PBE0@PBE predicts that beta-Si3N4 (under biaxial strain of +1% in the (10-10) plane) has a calculated Eg^dir of 6.564 eV. Experimentally, unstrained Si3N4 (Fd-3m) has a band gap of 4.85 eV (powder, soft X-ray emission and absorption).
mBJ predicts that cubic CaTiO3 (Pm-3m) has a calculated Eg^dir of 3.455 eV. In the lab, CaTiO3 (orthorhombic perovskite, Pnma) shows a smallest direct gap of 3.5 eV (Gamma-Gamma, approximate).
PBE predicts that Sr2ScBiO6 (P4/mmm) has a volume per atom of 14.7 Å3/atom.
HSE06@PBE gives ordered Mg0.5Zn0.5HfO3 (R3) (under 6 GPa pressure) a calculated Eg^dir of 6.612 eV.
PBE predicts that ordered GaP0.25As0.75 (P3m1) has a volume per atom of 23.0 Å3/atom.
r2SCAN+rVV10 predicts that ScBi2TiO6 (R3) (-4.5% biaxial strain in the (0001) plane, other dimensions held) has a D(E) averaged from about 0.2 eV below to about 0.2 eV above EF of 0.442 states/eV per atom.
PBEsol gives RuCu (Cmmm) a D(E) averaged from about 0.2 eV below to about 0.2 eV above EF of 1.281 states/eV per atom and an average electron speed at the Fermi level of 3.542 10⁵ m/s.
PBE predicts that ordered Cd0.5Zn0.5O (R3m) (+3.38% shear, axes [11-20] and [0001]) (remark: doubtful: the gap is so narrow that the bands may be crossed or inverted) has a calculated E_gap of 0.04 eV.
r2SCAN gives Sn2Si4C3Ge3 (Cm) (+2.4% biaxial strain in the (010) plane) a volume per atom of 17.7 Å3/atom.
non-SCC DFTB (tight binding) predicts that 6H-SiC (P63mc) (started as P63mc) has a volume per atom of 10.5 Å3/atom. Measurements on it find a volume of 10.36 Å³/atom (6-layer polytype, diffraction).
PBE gives NiCu (Pm-3m) a total magnetic moment per atom of 0.10 μB/atom.
r2SCAN0 gives NiAs-type MgTe (P63/mmc) (under 3 GPa pressure) a calculated Eg^dir of 4.093 eV. Experimentally, MgTe (F-43m) at ambient pressure has a band gap of 3.6 eV.